baddeleyite-type NbNO (P2₁/c, No. 14), biaxial ε∥ = +1.5%, (010) plane by PET-OMat-S+D3(BJ) (machine-learned potential) → volume 11.1 Å³/atom; vs observed: unstrained NbNO (P21/c): volume = 10.65 Å³/atom (diffraction)
monoclinic Li₂LaYTe₄ (P2/m, No. 10) by PET-MAD-S 1.6 (machine-learned potential) → formation energy -1.58 eV/atom
Ca3Al2As4 (C2/c) by r2SCAN → lattice constant a 12.98 Å, lattice constant b 10.11 Å, lattice constant c 6.638 Å, density 3.614 g/cm³, mean distance to the nearest neighbour 2.607 Å, β of the conventional cell 90.79 °; vs observed: density = 3.71 g/cm³ (X-ray density, X-ray diffraction)
tetragonal Pt₂B (P4/mmm, No. 123) by HSE06 → volume 12.8 Å³/atom
trigonal BaInAs (P3m1, No. 156) by rSCAN → hole mass (harmonic mean over directions) 0.332 m_e
rhombohedral Al₂PAs (R3m, No. 160), biaxial ε∥ = +1.5%, (0001) plane by SCAN → volume 22.1 Å³/atom
cubic Sc₂HgIn (Fm-3m, No. 225) by BEEF-vdW → formation energy -0.32 eV/atom
monoclinic Sr₂Au₄ZnAgAl₄ (C2/m, No. 12), at 2 gigapascals by BEEF-vdW → density of states within about 0.4 eV of the Fermi level 0.355 states/eV per atom
tetragonal Cr₂Tl (I4/mmm, No. 139) by LDA → computed band gap 0.00 eV
orthorhombic GeClBr (Pmn2₁, No. 31) by HSE06+BSE → refractive index at 589 nm with excitons 2.618
tetragonal Cs₂MgH₄ (I4/mmm, No. 139), [100] axis strained by +1.6%, remaining dimensions unchanged by PBEsol → computed band gap 2.84 eV
cubic AgRhPdZn (F-43m, No. 216) by LDA → density of states within about 0.2 eV of the Fermi level 0.943 states/eV per atom, mean Fermi velocity 2.496 10⁵ m/s, shear modulus (Hill average) 33.24 GPa, Young's modulus (Hill average) 94.32 GPa, elastic constant C11 198.5 GPa, elastic constant C12 190.5 GPa
CaHg (Cmcm) by MACE-MPA-0 (machine-learned potential) → lowest optical phonon at the zone centre (negative if imaginary) 45.23 cm⁻¹
orthorhombic WCr₂ (Fmmm, No. 69) by PET-OMat-S (machine-learned potential) → volume 13.2 Å³/atom
orthorhombic Sc₃SeP₂ (Immm, No. 71) by r2SCAN → volume 19.3 Å³/atom
trigonal AlSiCN (P3m1, No. 156) by HSE06+BSE → refractive index at 589 nm with excitons 2.529
L11-ordered AuCu by r2SCAN → formation energy 0.03 eV/atom; vs observed: AuCu (P4/mmm): formation enthalpy = -17.99 kJ/mol (320 K, liquid tin solution calorimetry)
tetragonal MnPtNi₂N (P4/mmm, No. 123) by r2SCAN → computed band gap 0.00 eV
AgTaWMo (Pmmm) by r2SCAN (remark: without LO-TO splitting) → highest zone-center phonon frequency 245 cm-1
CdZn5SSe5 (Cm), +3.6% shear strain between [001] and [010] by LDA → computed band gap 1.07 eV
orthorhombic MgCd₃SeTe₃ (Amm2, No. 38) by PET-OMat-S (machine-learned potential) → formation energy -0.60 eV/atom
trigonal ZrCr₂SiC₄ (P3m1, No. 156) by PBEsol → formation energy 0.23 eV/atom
monoclinic CsAuTeSe₂ (C2/c, No. 15) by OFR2 → mean electron effective mass 0.33 m_e
InGa2AlAs4 (Pmm2) by r2SCAN → formation energy -0.47 eV/atom
AgLi2LaP2 (P-3m1) by PBEsol → computed smallest direct gap 0.253 eV
orthorhombic Ge₃Si (Pmma, No. 51), (010) in-plane biaxial strain of +3%, no out-of-plane cell relaxation by PET-MAD-S 1.6 (machine-learned potential) → lowest optical phonon at the zone centre (negative if imaginary) 70.36 cm⁻¹
monoclinic CaGa₂S₂Te₂ (C2, No. 5) by LDA → bulk modulus 35 GPa
tetragonal Ni₂AuGa (P4/mmm, No. 123), biaxial ε∥ = +1.2%, (001) plane by HSE06 → computed band gap 0.00 eV
Ag4S3O3 (P1), +1% biaxial strain in the (100) plane by r2SCAN → longest distance from Ag to its first shell of neighbours 2.356 Å, strain normal to the (100) plane -1.837 %
trigonal RbMgSbCl₆ (P312, No. 149) by r2SCAN → mean electron effective mass 1.44 m_e
trigonal NaLi₂YP₂ (P-3m1, No. 164) by PET-OMat-S+D3(BJ) (machine-learned potential) → formation energy -1.01 eV/atom
hexagonal Ti₄SnN₂O (P-6m2, No. 187) by r2SCAN → lattice constant a 3.063 Å, lattice constant c 11.83 Å, density 6.119 g/cm³, mean distance to the nearest neighbour 2.205 Å